According to optB88-vdW, diamond cubic Si [Fd-3m, cubic] has a V/N of 20.5 Å^3/atom. Experiment gives it a volume of 20.02 Å³/atom (298 K, diffraction). At the HSE06+D3 level, MnB4 [P2_1/c, monoclinic] shows a V/N of 6.9 Å^3/atom. In the lab, MnB4 (C2/m) shows a volume of 7.33 Å³/atom (diffraction). According to BEEF-vdW, AlBr3 [P21/c] has a V/N of 38.5 Å^3/atom. Experiment gives it a volume of 33.86 Å³/atom (diffraction). According to vdW-DF-cx, LuIr2 [Fd-3m] has a V/N of 17.1 Å^3/atom. In experiments on LuIr2 (Fd-3m), the volume is 17.18 Å³/atom (diffraction). At the r²SCAN0 level, orthorhombic TbMnO3 shows a V/N of 11.2 Å^3/atom. When it is measured, the volume is 11.49 Å³/atom (diffraction). At the optB86b-vdW level, Tl3TaS4 [I-43m, cubic] shows a V/N of 28.2 Å^3/atom. In the lab, it shows a volume of 28.20 Å³/atom (diffraction). According to LAK, cubic Na2WO4 has a V/N of 13.3 Å^3/atom. Experimentally, it has a volume of 13.59 Å³/atom (298 K, diffraction). According to PET-OMat (a learned potential that was trained on PBE), at its own relaxed structure and not DFT's, η-AuSn4 [Ccce, orthorhombic] has a V/N of 26.4 Å^3/atom. Measurements on AuSn4 (Aea2) find a volume of 24.84 Å³/atom (diffraction). According to r²SCAN+D3, dhcp La [P6_3/mmc, hexagonal] has a V/N of 35.8 Å^3/atom. Experiment gives it a volume of 37.42 Å³/atom (diffraction). At the vdW-DF-cx level, minium (Pb3O4) shows a V/N of 18.6 Å^3/atom. As measured, Pb3O4 (P42/mbc) has a volume of 18.20 Å³/atom (293 K, diffraction). At the vdW-DF-cx level, Tl2BiP2S7 [C2/c] shows a V/N of 24.9 Å^3/atom. Measurements on it find a volume of 25.30 Å³/atom (175 K, diffraction). At the OFR2 level, pyrite-type SiAs2 [Pa-3] shows a V/N of 18.3 Å^3/atom. Experiment gives it a volume of 18.21 Å³/atom (diffraction).